DFT results

Calculations on Se [P3121] (+3% biaxial strain in the (0001) plane) with DFT (LDA) yield a computed lowest direct band-gap energy E_dir of 0.547 eV. As measured, unstrained Se (P3221) has a smallest direct gap of 1.95 eV (at an unstated temperature).

Calculations on BaYAgCuO5 [P4mm] ((001) plane strained biaxially by +1%) with DFT-PBE yield a strain along the (001) plane normal of -1.163 %.

With MACE-MPA-0+D3(BJ) (machine-learned potential), we obtain for HfPtSe4 [P2/m] a compression modulus of 42 GPa.

Calculations on Pb5Zr3Hf2O15 [R3m] with MACE-MPA-0 (machine-learned potential) yield a formation energy from the elements of -2.6 eV atom⁻¹.

With PBE+D3(BJ), we obtain for 2H-tantalum disulphide a formation energy from the elements of -1.2 eV atom⁻¹. When it is measured, the formation enthalpy is -354 kJ/mol (powder, Kubaschewski's thermochemical tables).

With HSE06@PBE, we obtain for La2NAs [P3m1] a computed band gap of 1.6 eV.

Calculations on Ba3B2As4 [P212121] (P = 8 GPa) with DFT-PBEsol yield a (V − V_0)/V_0 of -20.50 %.

With DFT (r2SCAN), we obtain for Ga4AlAsPSb3 [Cm] an average volume per atom of 26 Å^3/atom.

With r2SCAN+D3(BJ), we obtain for orthorhombic argentic fluoride a DOS near E_F (about ±0.4 eV) of 0.502 states/eV per atom.

Calculations on HfGe2SiO8 [Cmm2] with PET-MAD-S 1.6 (machine-learned potential) yield an average volume per atom of 10 Å^3/atom.

With DFT-PBEsol, we obtain for GaAl2 [C2/c] an average volume per atom of 17 Å^3/atom.

With PET-OMAD-S (machine-learned potential), we obtain for ordered Ta0.5Nb0.5Si [R-3m] an elastic tensor component C44 of 101.7 GPa, a Poisson's ratio (Hill) of 0.354, a speed of sound (longitudinal, polycrystalline) of 5.270 km s⁻¹, a v_t (polycrystal) of 2.505 km s⁻¹ and a Debye temperature derived from elastic moduli of 329.0 K.

With DFT (LDA), we obtain for 21R-carborundum ((0001) plane strained biaxially by +2.4%) a computed lowest direct band-gap energy E_dir of 2.909 eV. Measurements on unstrained SiC (3C, F-43m) find a smallest direct gap of 6.0 eV (298 K).

Calculations on Ag3IBr2 [P-3m1] with DFT (r2SCAN) (remark: without LO-TO splitting) yield a highest Γ-point phonon frequency of 125 cm⁻¹.

With DFT-PBE, we obtain for Cd4Zn2S3Se3 [P3m1] (remark: doubtful: it includes the strain energy of another functional's geometry) a formation energy from the elements of -0.7 eV atom⁻¹.

Calculations on Mg3Co5O8 [Pm] with SevenNet-0 (machine-learned potential) (remark: not the ground state) yield a compression modulus of 113 GPa.

Calculations on Mg2PdZn [P4/mmm] (+1% uniaxial strain parallel to [001]) with DFT-PBEsol (remark: without LO-TO splitting) yield a highest Γ-point phonon frequency of 292 cm⁻¹.

With PBE+D3(BJ), we obtain for SnPtS4 [C2/m] a conduction-band effective mass of 0.41 m0.

With MACE-MPA-0+D3(BJ) (machine-learned potential), we obtain for 2H-stannic sulfide ([11-20]–[0001] shear strain: +1.5%) a lowest q = 0 optical phonon frequency ν_opt (minus sign if imaginary) of 199.3 cm⁻¹.

With DFT-PBEsol, we obtain for WMoO6 [P21] an average volume per atom of 14 Å^3/atom.

Calculations on ZrMoSi4 [P2] with DFT-PBE yield a unit-cell edge length a of 4.815 angstrom, a cell length b of 6.647 angstrom, a unit-cell edge length c of 8.454 angstrom, a D_calc of 5.515 g/cc, a nearest-neighbor distance averaged over all atoms of 2.578 angstrom and a ∠(a, c) of the conventional cell of 90.46 °.

Calculations on tin(IV) oxide (SnO2) [P42/mnm] (in the PbO2 lattice) with DFT-PBE yield a nearest-neighbor distance averaged over all atoms of 2.192 angstrom and an average distance from the Sn site to its 6 nearest neighbors of 2.207 angstrom.

Calculations on cubic SrTiO3 [Pm-3m] with AM05 yield an average volume per atom of 12 Å^3/atom. In experiments on it, the volume is 11.91 Å³/atom (diffraction).

Calculations on a sheet of BiSbTe2Se with DFT (r2SCAN) (remark: doubtful) yield an EA of 4.8 eV.

Calculations on ordered W0.75Mo0.25S2 [P-6m2] with PBE+D3(BJ) yield a conduction-band effective mass of 0.56 m0.

With hybrid DFT (HSE06), we obtain for a 2D slab of ordered GeS0.5Se0.5 a computed band gap of 1.9 eV.

Calculations on Ag5CuSn2 [Pm] with PBE+D3(BJ) yield an average volume per atom of 18 Å^3/atom.

Calculations on GaAlAs2 [P3m1] (-2.4% biaxial strain in the (0001) plane) with DFT-PBEsol yield a unit-cell edge length a of 3.915 angstrom, a unit-cell edge length c of 6.678 angstrom, a D_calc of 4.620 g/cc, a nearest-neighbor distance averaged over all atoms of 2.424 angstrom, a shortest Ga nearest-neighbour distance of 2.428 angstrom and a longest Ga bond length in the first coordination shell of 2.461 angstrom.

With DFT (LDA), we obtain for WSSe [R3m] (at 3 GPa) a computed band gap of 0.6 eV. Experiment gives WSSe (R3m) an optical gap of 1.84 eV (film, 1 layer, photoluminescence band centre).

With MACE-MPA-0 (machine-learned potential), we obtain for tritin tetranitride (Sn3N4) [P31c] a lowest q = 0 optical phonon frequency ν_opt (minus sign if imaginary) of 63.61 cm⁻¹.

Calculations on germanium(II) sulfide (GeS) [R3m] ((0001) plane strained biaxially by +1.5%) with DFT (r2SCAN) (remark: doubtful: it relaxed to a cell whose proportions differ from the given one's by over 8%) yield a computed band gap of 0.7 eV. When unstrained GeS (Pnma) is measured, the band gap is 1.77 eV (298 K).

With PET-OMat-S (machine-learned potential), we obtain for IrNi3GeSi3 [Pm] a formation energy from the elements of -0.5 eV atom⁻¹.